orthorhombic Fe2PbO4 (Ama2, no. 40) / PBE (remark: not the ground state; doubtful) / theoretical Eg 0.00 eV
CuAl2-type CrSb2 (I4/mcm), spins alternating (100) planes / WC / magnetization M 0.00 μB/atom; vs observed: CrSb2 (I4/mcm): saturation moment per atom = 0.4 μB (saturation moment)
monoclinic Al2Cu3ScO6 (C2/m, no. 12) / PBE (remark: doubtful: it includes the strain energy of another functional's geometry) / E_f -2.11 eV atom⁻¹
trigonal Ni3MgSi2O8 (P-3m1, no. 164) / PBE+U / lattice constant a 5.965 Å / c 4.813 Å
zinc-blende GaSb (F-43m) / PET-OMat-S (machine-learned potential) / volume 30.0 Å³ per atom
cubic antimony trioxide (Fd-3m, no. 227), (001) biaxial strain, ε = -0.5% / r2SCAN+D3(BJ) / electron band mass 0.56 m_0
PdO2 (P42/mnm) / PBEsol / volume 10.7 Å³ per atom
cubic nickel antimonide (Fm-3m, no. 225) / WC (remark: doubtful: it includes the strain energy of another functional's geometry) / total-energy difference E − E_P63/mmc 284.4 meV atom⁻¹
hexagonal ReSSe (P63mc, no. 186) / PBE+D3(BJ) / lattice constant a 3.131 Å / c 12.63 Å / ρ 9.207 g/cc / average nearest-neighbour interatomic distance 2.437 Å / d_min(Se–first shell) 2.581 Å / longest Se–X distance (X = first-shell neighbor) 2.581 Å
hexagonal Ni2Co5SiGe3 (P-6m2, no. 187), pressurized to 6 GPa / SevenNet-l3i5 (machine-learned potential) / volume 11.8 Å³ per atom
tetragonal Ga2Ti2YSb (P4mm, no. 99), pressurized to 2 GPa / PBE / lattice constant a 4.085 Å / c 7.328 Å / ρ 6.053 g/cc / average nearest-neighbour interatomic distance 2.757 Å
WMo3SSe7, sheet, +1% biaxial strain in its plane / r2SCAN (remark: doubtful) / IP 5.69 eV